{"compound": "LiPtAs", "space_group": "Cmcm, No. 63", "method": "DFT (r2SCAN)", "theoretical density [g cm⁻³]": 9.10, "cohesion energy [eV per atom]": 3.98, "electronic DOS g(EF) [per eV per atom]": 0.26}
{"compound": "Th2VN3", "space_group": "Immm", "method": "DFT (r2SCAN)", "volume per atom [Å3/atom]": 14.8}
{"compound": "Tl4Te3S8", "space_group": "R32, No. 155", "method": "DFT (PBE)", "theoretical density [g cm⁻³]": 5.39, "cohesion energy [eV per atom]": 2.76}
{"compound": "Li3CaMnN3", "space_group": "R-3, No. 148", "method": "DFT (r2SCAN)", "theoretical density [g cm⁻³]": 3.04, "decomposition energy ΔEd (compound minus competing phases) [meV atom⁻¹]": -32, "cohesion energy [eV per atom]": 3.86}
{"compound": "ZrSi", "space_group": "Pnma, No. 62", "method": "DFT (PBE)", "volume per atom [Å3/atom]": 17.7, "observed": "ZrSi (Cmcm): volume 17.49 Å³/atom (diffraction)"}
{"compound": "RbV(AsO4)2", "space_group": "C2/m, No. 12", "method": "DFT (r2SCAN)", "formation energy from the elements [eV per atom]": -1.74}
{"compound": "Mo9P", "space_group": "Pmm2, No. 25", "method": "DFT (PBE)", "volume per atom [Å3/atom]": 15.6}
{"compound": "Si(OH)4", "space_group": "I41/a", "method": "r²SCAN+rVV10", "volume per atom [Å3/atom]": 10.3}
{"compound": "KRhF6", "space_group": "R-3, No. 148", "method": "r²SCAN linear response", "Weiss constant θ from linear-response Jij [K]": -2}
{"compound": "Pd7Ga2", "space_group": "P-1, No. 2", "method": "DFT (PBE)", "formation energy from the elements [eV per atom]": -0.42}
{"compound": "Cs2NaLi2I5", "space_group": "C2/m, No. 12", "method": "hybrid DFT (HSE06)", "computed energy gap [eV]": 4.99}
{"compound": "ScCu4Be", "space_group": "P-6m2, No. 187", "method": "DFT (r2SCAN)", "theoretical density [g cm⁻³]": 6.50, "decomposition energy ΔEd (compound minus competing phases) [meV atom⁻¹]": 84, "cohesion energy [eV per atom]": 4.02, "electronic DOS g(EF) [per eV per atom]": 0.60}
{"compound": "Li2Ca4Si2O", "space_group": "I4/mmm, No. 139", "method": "DFT (r2SCAN)", "net magnetic moment μ [Bohr magnetons per atom]": 0.00}
{"compound": "TaOF3", "space_group": "I-4, No. 82", "method": "hybrid DFT (HSE06)", "computed minimum direct band gap [eV]": 6.27}
{"compound": "TeO3", "space_group": "Pnma, No. 62", "method": "diffusion Monte Carlo on cohesion (with LDA's fixed nodes, against r²SCAN)", "DMC correction to E_coh [eV per atom]": -0.38}
{"compound": "CdTiO3", "space_group": "R3c, No. 161", "system": "gap: HSE06, wavelength: 589, thickness: 500", "method": "r²SCAN with independent particles and HSE06's gap, at long wavelengths", "static refractive index in the independent-particle approximation": 2.28, "static birefringence Δn (IPA)": 0.116}
{"compound": "NaScSi2O6", "space_group": "C2/c, No. 15", "method": "DFT (r2SCAN)", "theoretical density [g cm⁻³]": 3.21, "decomposition energy ΔEd (compound minus competing phases) [meV atom⁻¹]": -36, "cohesion energy [eV per atom]": 6.31}
{"compound": "RbSrTiNbO6", "space_group": "Pm, No. 6", "method": "hybrid DFT (HSE06)", "computed minimum direct band gap [eV]": 3.47, "theoretical density [g cm⁻³]": 5.32}
{"compound": "Gd2Mg8Bi7", "space_group": "R-3m", "method": "r²SCAN+rVV10", "max. atomic moment [Bohr magnetons]": 7.13, "saturation magnetization [T]": 0.00, "absolute spin polarisation at the Fermi level [%]": 0.0, "lowest energy among non-FM spin configurations, referenced to FM [meV per magnetic atom]": -7}
{"compound": "gamma-TiCu", "space_group": "P4/nmm, No. 129", "method": "DFT (PBE)", "net magnetic moment μ [Bohr magnetons per atom]": 0.00}
{"compound": "LuOBr", "space_group": "Pmmn, No. 59", "method": "DFT (r2SCAN)", "volume per atom [Å3/atom]": 23.4, "observed": "LuOBr (P4/nmm): volume 19.73 Å³/atom (293 K, diffraction)"}
{"compound": "CoSnO3", "space_group": "R-3, No. 148", "method": "r²SCAN+U", "formation energy from the elements [eV per atom]": -1.65}
{"compound": "HfTa4C5", "space_group": "P6_3/mmc, No. 194", "method": "DFT (r2SCAN)", "formation energy from the elements [eV per atom]": -0.76}
{"compound": "NaMnN2", "space_group": "I-42d, No. 122", "method": "DFT (r2SCAN)", "max. atomic moment [Bohr magnetons]": 1.46, "saturation magnetization [T]": 0.00, "absolute spin polarisation at the Fermi level [%]": 0.0, "lowest energy among non-FM spin configurations, referenced to FM [meV per magnetic atom]": -21}